r2SCAN meta-GGA run on Ni2Fe3 in R-3m, (10-11) facet, film thickness 9.9 Å finished: work function Φ = 4.41 eV
DFT (PBE) run on W2MoSi6 in Fmmm (remark: without LO-TO splitting) finished: highest phonon wavenumber at q = 0 (without LO–TO splitting) = 432 cm-1
MACE-MPA-0 (machine-learned potential) run on Zn3Ca3B2N6 in I4mm finished: ΔEf = -0.55 eV atom⁻¹
DFT (PBE) run on ordered Ga0.5Al0.5P0.5Sb0.5 in R3m, (11-20) facet, film thickness 6.2 Å (remark: doubtful: so small a gap may close between the k-points) finished: theoretical band-gap energy = 0.02 eV
DFT (PBEsol) run on TiVO4 in I-4m2 finished: mean atomic volume = 10.9 A^3/atom
HSE06 hybrid DFT run on ordered ZrTe0.5Se1.5, nanosheet finished: ionization potential = 5.44 eV
DFT-LDA run on alpha-GeSe, nanosheet, 1L nanosheet finished: electron affinity = 3.69 eV; vs expt.: GeSe (Pnma): electron affinity = 4.27 eV (ionisation energy less the band gap)
vdW-DF-C09 run on MgCdZnO3 in P3m1 (remark: doubtful: it includes the strain energy of another functional's geometry) finished: ΔEf = -1.83 eV atom⁻¹
DFT (PBE) run on dhcp Al, (0001) facet, film thickness 16.6 Å finished: DOS within ~0.2 eV of EF = 0.427 states/eV per atom
r2SCAN+rVV10 run on TlGaGe2Te2 in R3m, sheet, 1 layer (remark: doubtful) finished: ionization potential = 5.23 eV
DFT (PBE) run on ZnO finished: theoretical band-gap energy = 0.79 eV; vs expt.: band gap = 3.4 eV (wurtzite, 300 K)
r2SCAN meta-GGA run on Li2CdMn3O8 in R-3m, neutral Mn vacancy, 28-atom cell (remark: doubtful: the moment doesn't fit the electron count, so bands are partly filled on this k-mesh) finished: theoretical widest DOS gap near the Fermi level EF = 1.120 eV, theoretical E_LUMO − E_HOMO = 0.000 eV